Computed values

## BaZnO2 (Cmcm), at 15 GPa
DFT-PBEsol results
average volume per atom: 14 A^3/atom
lab value: BaZnO2 (P3121) at ambient pressure: volume = 17.00 Å³/atom (diffraction)

## MgZn3Se3Te (Pmm2)
HISS results
average volume per atom: 25 A^3/atom

## TiSiC$_2$ (R3m, #160), +2% isotropic strain within the (0001) plane
DFT (LDA) results
average volume per atom: 12 A^3/atom

## TlHCl (I4/mmm)
PET-MAD-S 1.6 (machine-learned potential) results
average volume per atom: 28 A^3/atom

## Hf$_4$CN$_3$ (I4/mmm, #139)
AM05 results
average volume per atom: 12 A^3/atom

## Be$_2$SSe (P$\bar{4}$m2, #115)
SCAN results
average volume per atom: 16 A^3/atom

## HgCdS$_2$ (R3m, #160)
HISS results
average volume per atom: 25 A^3/atom

## Zn$_3$PbTeS$_3$ (Pm, #6)
DFT-HSE06 results
average volume per atom: 25 A^3/atom

## Zr$_3$SiSe (Cmcm, #63), +2.4% isotropic strain within the (001) plane
DFT-HSE06 results
average volume per atom: 21 A^3/atom

## Mo$_2$VNb (P4/mmm, #123)
AM05 results
average volume per atom: 15 A^3/atom

## Hg$_6$SSe$_2$Te$_3$ (Pm, #6)
DFT-PBEsol results
average volume per atom: 31 A^3/atom

## LiHfNO (P-6m2)
SCAN results
average volume per atom: 12 A^3/atom

## NbTaAu$_6$S$_8$ (P$\bar{4}$m2, #115)
PET-MAD-S 1.6 (machine-learned potential) results
average volume per atom: 26 A^3/atom

## Hg4STeSe2 (Cm)
r2SCAN+SOC results
average volume per atom: 30 A^3/atom

## FeSi-type ruthenium monosilicide, +2.25% isotropic strain within the (001) plane
DFT-PBEsol results
average volume per atom: 13 A^3/atom

## γ-copper monobromide, at 2 GPa
DFT-PBEsol results
average volume per atom: 21 A^3/atom
lab value: CuBr (F-43m) at ambient pressure: volume = 23.03 Å³/atom (diffraction)

## Al$_2$InPSb$_2$ (Imm2, #44)
GAM results
average volume per atom: 29 A^3/atom

## SnHfO$_4$ (I4$_1$/a, #88)
r2SCAN+rVV10 results
average volume per atom: 11 A^3/atom

## InAlZr$_2$ (I4/mmm, #139)
DFT-HSE06 results
average volume per atom: 21 A^3/atom

## orthorhombic tridymite (silicon(IV) oxide) (C222$_1$, #20), uniaxial [001] strain of -2%
MACE-MPA-0 (machine-learned potential) results
average volume per atom: 15 A^3/atom
lab value: unstrained SiO2 (C2221): volume = 15.08 Å³/atom (diffraction)

## M-YTaO4 (C2/c), at 3 GPa
DFT (LDA) results
average volume per atom: 12 A^3/atom
lab value: YTaO4 (P2/c) at ambient pressure: volume = 12.22 Å³/atom (diffraction)

## zinc-blende beryllium selenide, +0.8% isotropic strain within the (110) plane
DFT-r2SCAN results
average volume per atom: 17 A^3/atom

## Ni$_3$O$_4$ (Cmmm, #65)
DFT-PBEsol results
remark: not the ground state; doubtful
average volume per atom: 9 A^3/atom

## wurtzite magnesium selenide, uniaxial [11$\bar{2}$0] strain of +1.5%
DFT-r2SCAN results
average volume per atom: 26 A^3/atom